DFT results

| Formula | Symmetry | System | Theory | Remark | Result | expt. |
|---|---|---|---|---|---|---|
| CsRbSeTe | P3m1 | neutral selenium vacancy, 36-atom cell | DFT-r2SCAN | - | calculated widest gap in the density of states around E_F 0.945 eV; calculated gap between the highest occupied and lowest unoccupied levels 0.945 eV | - |
| CuInTe2 | I-42d | - | HISS+SOC | - | calculated widest gap in the density of states around E_F 1.213 eV; calculated gap between the highest occupied and lowest unoccupied levels 1.213 eV | band gap 0.95 eV (chalcopyrite, 298 K) |
| At5K4Na | R-3m | - | DFT-HSE06 | - | calculated widest gap in the density of states around E_F 3.694 eV; calculated gap between the highest occupied and lowest unoccupied levels 3.694 eV | - |
| AlBa3N3 | P6_3/m | neutral aluminum vacancy, 42-atom cell | DFT-HSE06 | - | calculated widest gap in the density of states around E_F 1.128 eV; calculated gap between the highest occupied and lowest unoccupied levels 1.128 eV; total magnetic moment per cell 3 μB; largest local spin magnetic moment μ_spin 0.831 μB | - |
| AuSe3SrY | Cmcm | bismuth replacing selenium (6-fold site), 1 in 18 | DFT-PBEsol | - | calculated widest gap in the density of states around E_F 0.601 eV; calculated gap between the highest occupied and lowest unoccupied levels 0.000 eV | - |
| beta-tellurium trioxide | - | indium replacing tellurium, 1 in 8 | MS-B86bl | - | calculated widest gap in the density of states around E_F 0.989 eV; calculated gap between the highest occupied and lowest unoccupied levels 0.000 eV | undoped TeO3 (R-3c): band gap 3.1 eV (reanalysis of a published diffuse reflectance spectrum) |
| wurtz-stannite CdGeLi2S4 | - | - | PBE0 | - | calculated widest gap in the density of states around E_F 4.157 eV; calculated gap between the highest occupied and lowest unoccupied levels 4.157 eV | optical gap 3.15 eV (powder, direct, diffuse reflectance) |
| Pb3SnSSe3 | Pmm2 | neutral Pb vacancy (site 1 of 3), 32-atom cell | DFT-HSE06 | doubtful | calculated widest gap in the density of states around E_F 0.439 eV | - |